First-principles data

| Formula | Symmetry | Case | measured | Functional | Remark | top zone-centre optical mode [cm⁻¹] |
|---|---|---|---|---|---|---|
| B₂GaLaO₆ | R3 | - | - | MACE-MPA-0+D3(BJ) (machine-learned potential) | without LO-TO splitting | 1225 |
| AlAs₂In₂N | Imm2 | - | - | DFT (PBE) | without LO-TO splitting | 408 |
| N₃Sc₂Y | Immm | - | - | PET-OMat-S (machine-learned potential) | without LO-TO splitting | 531 |
| CdI2-type platinum(IV) selenide | - | at 1.5 GPa | - | DFT-LDA | without LO-TO splitting | 222 |
| Al₆As₃P₂Sb | Cm | +1.6% uniaxial strain along [001], other dimensions held | - | PET-MAD-S 1.6 (machine-learned potential) | without LO-TO splitting | 388 |
| TaVN2 | Pmm2 | - | - | PET-OMAD-S (machine-learned potential) | without LO-TO splitting | 626 |
| NbP | I41md | - | highest zone-centre phonon = 389.2 cm⁻¹ (non-centrosymmetric body-centred tetragonal (NbAs type), single crystal, 300 K, polarized micro-Raman) | DFT (PBE) | without LO-TO splitting | 382 |
| CRh₃Y | Pm3̄m | +1.5% uniaxial strain along [111] | - | DFT (PBEsol) | without LO-TO splitting | 382 |